Simulation summary

Compound; Symmetry; System; experimental value; Theory; Remark; Result
Sn2GeSeTe2; P-3m1; biaxially strained by -1.6% in the (0001) plane; -; PBE; -; average in-plane stress (σxx + σyy)/2 (tensile > 0) -1.031 GPa
TiCrP; P-62m; -; -; PBE; doubtful: it includes the strain energy of another functional's geometry; E_f -0.94 eV per atom
TaNbO5; Pm; +3% biaxial strain parallel to (001), zero out-of-plane strain; -; PBE; doubtful; hole eff. mass (directional harmonic avg.) 2.215 mₑ
MnPbS2; C2/m; -; -; TPSS; -; magnetization M 0.00 Bohr magnetons per atom
Sn3Si3P8; P-6; under 1.5 GPa pressure; -; r2SCAN; -; calculated band-gap energy 0.00 eV
ScTaPb2Ge2; C2; +3% biaxial strain in the (100) plane; -; PBE; -; cell volume per atom 21.9 Å³/atom
wurtzite AlP; -; biaxially strained by -1% in the (0001) plane; -; revPBE+D3(BJ); -; "ΔE vs. the undeformed cell 2.552 meV per atom; average in-plane stress (σxx + σyy)/2 (tensile > 0) -2.038 GPa"
MgSc2SiO6; P-6m2; -; -; HSE06; -; calculated band-gap energy 3.37 eV
VF2; P42/mnm; -1% biaxial strain in the (001) plane; unstrained VF2 (P42/mnm): volume 12.44 Å³/atom (diffraction); PBE; -; cell volume per atom 12.6 Å³/atom
BiSbTe3; -; 2D sheet; -; PBE; -; valence band maximum below the vacuum level 5.17 eV
HfGeSi2O8; Pm; -; -; PBEsol; -; hole eff. mass (directional harmonic avg.) 1.591 mₑ
TaNbRu2; P4mm; at 8 GPa; -; PBEsol; -; cell volume per atom 15.1 Å³/atom
KScCd2F8; Cm; ε_[010] = -1.5%, uniaxial; -; PBE; -; maximum distance from Sc to its first-shell neighbors 2.068 Å
CdS; P63mc; in the CdSe lattice; unstrained CdS (P63mc): bulk modulus 60.7 GPa; AM05; -; compression modulus 28 GPa
GeSiO4; Pmn21; +2.4% biaxial strain parallel to (001), zero out-of-plane strain; -; MACE-MPA-0 (machine-learned potential); -; "ΔE vs. the undeformed cell 18.83 meV per atom; average in-plane stress (σxx + σyy)/2 (tensile > 0) 13.46 GPa"
GaAlNP; Pmm2; -; -; PBE; -; cell volume per atom 15.5 Å³/atom